ordered GaTe<sub>0.25</sub>Se<sub>0.5</sub>S<sub>0.25</sub> (P3m1)
functional: PBE+D3(BJ)
computed largest E<sub>g</sub> near the Fermi energy: 0.349 eV
computed electronic gap between occupied and empty levels: 0.349 eV

ordered Mg<sub>0.5</sub>Cd<sub>0.5</sub>S (P3m1), neutral vacancy on the magnesium sublattice (V<sub>Mg</sub>), periodic cell with 36 atoms
functional: DFT (PBEsol)
remark: doubtful: the moment doesn't fit the electron count, so bands are partly filled on this k-mesh
computed largest E<sub>g</sub> near the Fermi energy: 1.857 eV
computed electronic gap between occupied and empty levels: 0.000 eV

ordered PbS<sub>0.5</sub>Se<sub>0.5</sub> (P3m1)
functional: AM05
computed largest E<sub>g</sub> near the Fermi energy: 1.103 eV
computed electronic gap between occupied and empty levels: 1.103 eV
measured: PbS0.5Se0.5 (alloy, Fm-3m): band gap = 0.33 eV (300 K)

alpha-calcium fluoride, sulfur on the fluorine site (S<sub>F</sub>), site fraction 1/16
functional: r2SCAN meta-GGA
remark: doubtful: the cells may differ in a second way, such as a distortion that only some of them made, so their differences needn't come from the stated change
computed largest E<sub>g</sub> near the Fermi energy: 4.276 eV
computed electronic gap between occupied and empty levels: 1.432 eV
measured: undoped CaF2 (Fm-3m): band gap = 12.5 eV